First-principles data

Compound; Symmetry; Case; measured; Theory; Remark; Result
In3AlAs4; Cm; Cm order with 46% unlike pairs; -; r2SCAN; -; enthalpy of formation -0.45 eV/atom
cubic lanthanum aluminate; -; -0.8% (001) biaxial strain; -; PBE; doubtful; direction-averaged hole mass mh (harmonic mean) 0.919 m0
PtPdSe2S2; P2_1/c, monoclinic; -; -; PBEsol; -; direction-averaged hole mass mh (harmonic mean) 0.651 m0
Bi2Se2Te; -; sheet, +2% biaxial strain in its plane; -; LDA; -; theoretical min. direct gap 1.220 eV
zinc-blende GaSb; F-43m; -; Knoop hardness = 4.41 GPa, longitudinal speed of sound = 4.3 km/s, transverse speed of sound = 2.52 km/s, Debye temperature = 266 K (referred to 0 K); SevenNet-0 (machine-learned potential); -; "calculated Vickers hardness (empirical relation) 2.439 GPa; speed of sound (longitudinal, polycrystalline) 3.444 km s⁻¹; polycrystalline transverse sound velocity 1.747 km s⁻¹; Debye characteristic temperature from elastic data 187.5 K"
ordered AlSe0.5S0.5; P-6m2, hexagonal; -; -; PBE+D3(BJ); -; "direction-averaged hole mass mh (harmonic mean) 0.514 m0; Hill shear modulus 19.51 GPa; polycrystalline Young's modulus (Hill) 48.93 GPa; single-crystal elastic constant C11 101.9 GPa; single-crystal elastic constant C12 27.26 GPa"
La2Ni3Si6; Cmcm, orthorhombic; -; -; PBE; -; net spin moment 0.00 μ_B/atom
ZrWMo2N4; P-3m1, trigonal; -1.5% (11-20) biaxial strain; -; PBE; -; "energy relative to the unstrained structure 10.54 meV per atom; mean in-plane stress σ∥ (positive = tensile) -10.34 GPa"
niobium (Nb); Im-3m, cubic; -; shear modulus = 37.5 GPa (bcc, polycrystal, 298 K), Young's modulus = 100 GPa (bcc), C11 = 240.2 GPa (single crystal), C12 = 134 GPa (single crystal, 300 K); PBEsol; -; "density of electronic states g(E) within roughly 0.2 eV on either side of the Fermi level 1.466 states/eV per atom; mean Fermi velocity ⟨vF⟩ 5.782 10⁵ m/s; Hill shear modulus 30.44 GPa; polycrystalline Young's modulus (Hill) 86.57 GPa; single-crystal elastic constant C11 266.4 GPa; single-crystal elastic constant C12 143.7 GPa"
MnNiCo2; P4mm, tetragonal; -; -; MEAM (force field); -; bulk modulus K 187 GPa
ScTlSe2; R-3m, rhombohedral; -; -; PBEsol; without LO-TO splitting; ω_max(Γ) 264 cm⁻¹
ZrWC; P3m1, trigonal; -0.75% (11-20) biaxial strain; -; PBEsol; -; "density of electronic states g(E) within roughly 0.2 eV on either side of the Fermi level 0.566 states/eV per atom; mean Fermi velocity ⟨vF⟩ 2.149 10⁵ m/s"
HfNb7C2N6; Pmm2; -3.6% biaxial strain in the (100) plane; -; r2SCAN; -; "density of electronic states g(E) within roughly 0.4 eV on either side of the Fermi level 0.398 states/eV per atom; energy relative to the unstrained structure 74.91 meV per atom; mean in-plane stress σ∥ (positive = tensile) -32.16 GPa"
Na6CO; P-6m2, hexagonal; -; -; PBE+D3(BJ); -; density of electronic states g(E) within roughly 0.2 eV on either side of the Fermi level 0.306 states/eV per atom
strontium titanate (SrTiO3); R3m, rhombohedral; -; SrTiO3 (Pm-3m): volume = 11.85 Å³/atom (diffraction); PET-MAD-S 1.6+D3(BJ) (machine-learned potential); -; mean atomic volume 11.8 Å3/atom
ordered Hf0.5Zr0.5O2; I-4m2, tetragonal; -; -; LDA; -; mean atomic volume 13.7 Å3/atom
CdZnSeTe; Pm, monoclinic; -2% (001) biaxial strain; -; PBEsol+D3; -; me* 0.07 m0
SrCo2P2; I4/mmm; +1.6% uniaxial strain along [001]; -; CHGNet 0.3.0 (machine-learned potential); -; "energy relative to the unstrained structure 0.504 meV per atom; σ (uniaxial, tension positive) 0.475 GPa"
HfTi2Si3; Cmmm, orthorhombic; -; -; PET-OMat-S (machine-learned potential); -; mean atomic volume 15.8 Å3/atom
rutile-type zinc fluoride; -; sheared by +1.5% between the [001] and [100] axes; -; PBE; -; "energy relative to the unstrained structure 0.270 meV per atom; shear component of the stress tensor 0.476 GPa"
PbGe3; R3m, rhombohedral; -; -; revPBE; -; density of electronic states g(E) within roughly 0.2 eV on either side of the Fermi level 0.136 states/eV per atom
B2 RhIn; -; -; -; rev-vdW-DF2; -; theoretical band-gap energy 0.00 eV
TaWSSe3; Pm, monoclinic; -1.5% axial strain in the [100] direction; -; PBE; -; density of electronic states g(E) within roughly 0.4 eV on either side of the Fermi level 0.330 states/eV per atom
sulfur (S); Pm-3m, cubic; -; -; PBE; -; "density of electronic states g(E) within roughly 0.2 eV on either side of the Fermi level 0.466 states/eV per atom; mean Fermi velocity ⟨vF⟩ 14.68 10⁵ m/s"
IrH3; R-3c; -; -; PBE; -; mean atomic volume 7.0 Å3/atom
antifluorite potassium sulfide; -; -; -; LDA; without LO-TO splitting; ω_max(Γ) 182 cm⁻¹
ordered AlAs0.5Sb0.5; R3m, rhombohedral; -; -; PBEsol; -; "single-crystal elastic constant C13 33.10 GPa; single-crystal elastic constant C33 120.5 GPa; single-crystal elastic constant C44 28.83 GPa"
GaLuO3; R3c, rhombohedral; -; -; AM05; -; theoretical band-gap energy 3.27 eV
Mo2NiP; C2/m, monoclinic; -; -; PBE; -; enthalpy of formation -0.42 eV/atom
ordered In0.5Al0.5; R-3m, rhombohedral; -; -; PBE; -; "length of lattice vector a 3.194 angstrom; c 14.98 angstrom; density ρ 5.338 g/cm³; average distance from each atom to its closest neighbor 3.104 angstrom"
Si6GeC5; P31m, trigonal; -3% axial strain in the [11-20] direction; -; LAK; -; theoretical min. direct gap 1.904 eV
4H-silicon carbide; P6_3mc, hexagonal; -; band gap = 3.26 eV (4H, indirect); PBE; -; theoretical band-gap energy 2.28 eV